Simulation summary

Compound, Space group, System, Functional, Result, observed
Re2S2SeTe, "P3m1, No. 156", -, PBE+D3(BJ), volume 19 Å3/atom, -
FeIrP, "Amm2, No. 38", -, DFT (PBE), total magnetic moment per atom 0.7 μB per atom, -
AgAuIn3, "C2, No. 5", -, DFT (PBEsol), ΔEf -0.1 eV per atom, -
MoReS4, "P-3m1, No. 164", -, PBE+D3(BJ), volume 17 Å3/atom, -
B4NPSb2, "R3m, No. 160", -, r2SCAN meta-GGA, computed band gap Eg 0.0 eV, -
BiSb3Se6, -, sheet, HSE06 hybrid DFT, CBM depth below vacuum 4.8 eV, -
zinc blende gallium(III) antimonide, "F-43m, No. 216", -, PET-MAD-S 1.6 (machine-learned potential), calculated Vickers hardness (empirical relation) 4.338 GPa; aggregate compressional wave velocity VP 3.976 km s⁻¹; aggregate shear-wave velocity VS 2.286 km s⁻¹; elastic-constant Debye temperature TD 246.2 K, "microindentation hardness = 4.6 GPa, longitudinal speed of sound = 4.26 km/s (298 K), transverse speed of sound = 2.52 km/s, Debye temperature = 265 K"
FeMn6Ni7, "P4/mmm, No. 123", -4.5% (001) biaxial strain, MEAM (force field), "strain energy -0.487 meV/atom; average in-plane normal stress (+ tensile, − compressive) 6.281 GPa", -
ZrRuP, Pnma, -1% uniaxial strain along [001], r2SCAN meta-GGA, electronic density of states near the Fermi level (within about 0.4 eV) 0.503 states/eV per atom; strain energy 1.333 meV/atom; stress along the uniaxial loading direction (positive for tension) -2.925 GPa, -
fluorite-type vanadium dihydride, -, -, DFT-LDA, volume 6 Å3/atom, volume = 6.49 Å³/atom (diffraction)
Li2BaTa2O7, I4/mmm, -, HSE06@PBE, computed minimum vertical band gap 4.391 eV, -
Co2I2OSe, "P4mm, No. 99", -, r2SCAN meta-GGA, total magnetic moment per atom 0.5 μB per atom, -